Simulation summary

Q: What does rMS-RPBEl give for ZrTaFeAl3 (R3m)?
A: The formation energy from the elements is -0.4 eV/atom.

Q: What does HLE16 give for SrYAgSe3 (Cmcm)?
A: The electron effective mass is 0.90 m0.

Q: What does TPSS give for wurtzite indium phosphide?
A: The calculated band gap Eg is 0.7 eV.
Measurements on InP (P63mc) find a band gap of 1.42 eV (nanostructure, 300 K, photoluminescence).

Q: What does DFT-PBEsol give for orthorhombic GeRu2Sb (Pmc21)?
A: The formation energy from the elements is -0.2 eV/atom.

Q: What does vdW-DF3-opt1 give for tetragonal AsCa2Na2P (P4mm)?
A: The formation energy from the elements is -0.8 eV/atom.

Task: estimate the optB88-vdW result for triclinic scandium dioxide (ScO2) (P-1) (+2% [001] uniaxial strain).
Answer: density of states N(E) averaged over approximately EF ± 0.2 eV 0.323 states/eV per atom

Task: estimate the DFT-PBEsol result for HgZn3STe3 (P3m1) (+0.8% biaxial strain in the (10-10) plane).
Answer: minimum optical phonon frequency ω_min at the Γ point (imaginary modes negative) 22.37 1/cm

Q: What does DFT-PBEsol give for MoW3O12 (Pm) (-0.8% biaxial strain in the (001) plane)?
A: The cell volume per atom is 14 Å3/atom.

Q: What does DFT-HSE06 give for tetragonal manganese gallate (MnGa2O4) (I-4)?
A: The mass density is 4.485 g/cc, the mean NN distance is 1.875 Å, the unit cell dimension a is 4.746 Å, the c-axis lattice parameter is 8.493 Å and the mean bond length at the O site for 3-fold coordination is 1.921 Å.

Task: estimate the DD-PBE0 result for Li2TlAlSe4 (I-4) (-3% biaxial strain in the (001) plane).
Answer: calculated band gap Eg 2.4 eV

Task: estimate the WC result for rhombohedral Br6GeK2Sn (R3) (remark: doubtful: it includes the strain energy of another functional's geometry).
Answer: formation energy from the elements -1.2 eV/atom

Task: estimate the LDA (VWN) result for rock salt tantalum carbide (Fm-3m) ([001], [110] shear strain component = +0.75%).
Answer: density of states N(E) averaged over approximately EF ± 0.2 eV 0.318 states/eV per atom and average vF 9.331 10⁵ m/s

Q: What does DFT (LDA) give for TaCr (Pm-3m)?
A: The formation energy from the elements is 0.0 eV/atom.

Q: What does BLYP give for Mg6AuZn (I4/mmm)?
A: The density of states N(E) averaged over approximately EF ± 0.2 eV is 0.383 states/eV per atom.

Task: estimate the DFT-r2SCAN result for orthorhombic Al2In3NP4 (Imm2) (remark: without LO-TO splitting).
Answer: maximum zone-center phonon frequency (no LO-TO splitting) 480 1/cm

Task: estimate the DFT-PBEsol result for Cd2HgZnS4 (R3m) (+3% uniaxial strain along [1-100], other dimensions held).
Answer: ΔE vs. the undeformed cell 5.925 meV/atom and uniaxial stress σ (positive in tension) 2.670 GPa

Task: estimate the DFT-PBEsol result for YPt2Cu3 (Imm2).
Answer: formation energy from the elements -0.5 eV/atom

Task: estimate the DFT-HSE06 result for B7N4P3 (I-4m2) (at 4.5 GPa).
Answer: calculated minimum vertical band gap 1.623 eV

Task: estimate the r²SCAN+rVV10 result for Ti3RePd2 (P4/mmm).
Answer: density of states N(E) averaged over approximately EF ± 0.2 eV 0.912 states/eV per atom

Task: estimate the r²SCAN+D4 result for tetragonal Li2O2Sr (I41/amd).
Answer: formation energy from the elements -2.2 eV/atom

Task: estimate the r²SCAN+D3(BJ) result for tetragonal BaGa2Sb (P4mm).
Answer: density of states N(E) averaged over approximately EF ± 0.2 eV 0.301 states/eV per atom and average vF 5.348 10⁵ m/s

Q: What does vdW-DF3-opt2 give for hexagonal lanthanum scandate (LaScO3) (P63/mmc)?
A: The cell volume per atom is 15 Å3/atom.
As measured, LaScO3 (Pnma) has a volume of 13.31 Å³/atom (diffraction).

Task: estimate the SCAN+rVV10 result for orthorhombic B3N2P (Imm2) (remark: doubtful).
Answer: direction-averaged hole mass mh (harmonic mean) 0.369 m0

Task: estimate the DFT-PBEsol result for PbMg4SeTe4 (I4/mmm).
Answer: ΘD (elastic) 259.9 K